First-principles data

formula; space group; system; measured; method; result
copper aluminum ditelluride; I-42d; Ge dopant on a Te site (Ge_Te), substitution level 1/16; undoped CuAlTe2 (I-42d): band gap 2.06 eV; rev-vdW-DF2; "calculated largest gap near EF 0.819 eV; calculated energy separation between the highest filled and lowest empty states 0.000 eV"
NbAuAl2; P4/mmm; -; -; WC; DOS near EF (about ±0.4 eV) 0.388 states/eV per atom